Computed values

Q: What does GGA-PBEsol give for InGa2B2P5 (I-4m2) (+1% biaxial strain in the (001) plane, other dimensions held)?
A: The average nearest-neighbor distance ⟨d_NN⟩ is 2.194 Å, the minimum distance from P to its nearest neighbors is 2.085 Å and the longest P–X distance (X = first-shell neighbor) is 2.324 Å.

Q: What does GLLB-SC give for Zn₄S₃Se (Pm)?
A: The theoretical band-gap energy is 3.21 eV.

Q: What does SevenNet-l3i5 (machine-learned potential) give for LuSF (R-3m)?
A: The cell volume per atom is 18.4 Å³ per atom.
As measured, LuSF (R-3m) has a volume of 18.72 Å³/atom (diffraction).

Task: estimate the revTPSS result for CsLuSn2O6 (Amm2) (at 1.5 GPa).
Answer: hole effective mass (harmonic mean over directions) 1.772 m₀

Task: estimate the GGA-PBE result for TiN2S6 (Fdd2).
Answer: cell volume per atom 31.7 Å³ per atom

Q: What does LDA give for RuPt (R-3m) (+1% biaxial strain in the (0001) plane)?
A: The lowest zone-centre optic mode frequency (negative when imaginary) is 119.8 cm-1.

Q: What does GGA-PBEsol give for HgZnSeTe (R3m) (-1% biaxial strain in the (10-10) plane)?
A: The cell volume per atom is 28.1 Å³ per atom.

Q: What does GGA-PBEsol give for YGaAl₂N₄ (P-42m)?
A: The CBM effective mass is 0.23 m₀.

Task: estimate the revTPSS result for BaSrHf₂O₆ (P4/mmm) (remark: doubtful).
Answer: hole effective mass (harmonic mean over directions) 1.204 m₀

Q: What does GGA-PBE give for LiCuS (P4/nmm)?
A: The cell volume per atom is 14.7 Å³ per atom.

Task: estimate the LDA result for Cd₂ZnTe₃ (Imm2).
Answer: lowest zone-centre optic mode frequency (negative when imaginary) 37.38 cm-1

Task: estimate the PET-MAD-S 1.6+D3(BJ) (machine-learned potential) result for HfO2 (P42/nmc) (-1% biaxial strain in the (001) plane).
Answer: strain energy per atom 4.289 meV/atom and avg. in-plane stress (+ = tension) -6.337 GPa

Task: estimate the r²SCAN result for PtAuHg₂Ge₂ (R-3m).
Answer: average DOS within approximately ±0.2 eV of the Fermi level 0.409 states/eV per atom

Q: What does r2SCAN+rVV10 give for an atomically thin sheet of ReSSe?
A: The average DOS within approximately ±0.2 eV of the Fermi level is 0.872 states/eV per atom.

Q: What does GGA-PBE give for MgZnO₂ (P3m1) (P3m1 order with 50% unlike pairs)?
A: The a-axis lattice constant is 3.301 Å, the cell length c is 10.39 Å, the volumetric mass density is 4.122 g/cc and the average nearest-neighbor distance ⟨d_NN⟩ is 1.996 Å.

Task: estimate the HSE result for TiSiO4 (Cmmm) (+2.4% uniaxial strain along [100], other dimensions held).
Answer: theoretical lowest direct bandgap 2.673 eV